BaNiZn intermetallic (space group Pnma) / r2SCAN meta-GGA / average volume per atom 26.7 Å³/atom
Ca2MgZn intermetallic (space group Cmcm) / r2SCAN meta-GGA / average volume per atom 27.9 Å³/atom
rubidium lanthanum plutonium selenide (Rb3La2PuSe6) (space group C2/m) / r2SCAN+rVV10 / average volume per atom 33.0 Å³/atom
TiNbO4(OH) (space group Pnma) / r2SCAN+rVV10 / average volume per atom 12.8 Å³/atom
Nb6Mo intermetallic (space group C2/m) / r2SCAN meta-GGA / average volume per atom 17.6 Å³/atom
Rb2KAsBr6 (space group Fm-3m) / r2SCAN+rVV10 / average volume per atom 36.1 Å³/atom
Rb2Sb2OF10 (space group P2_1/c) / r2SCAN meta-GGA / average volume per atom 16.8 Å³/atom
C12H24Br2N6S3Zn (space group R3) / r2SCAN+rVV10 / average volume per atom 10.8 Å³/atom [expt.: volume 11.27 Å³/atom (296 K, diffraction)]
La5SbS4 (space group Immm) / r2SCAN+rVV10 / average volume per atom 27.2 Å³/atom
CsCmSiS4 (space group Pnma) / r2SCAN+rVV10 / average volume per atom 26.8 Å³/atom
MgGa2 intermetallic (space group P6_3/mmc) / r2SCAN meta-GGA / average volume per atom 18.4 Å³/atom [expt.: volume 19.01 Å³/atom (diffraction)]
BaPtCuAl5 intermetallic (space group Imm2) / r2SCAN meta-GGA / average volume per atom 19.3 Å³/atom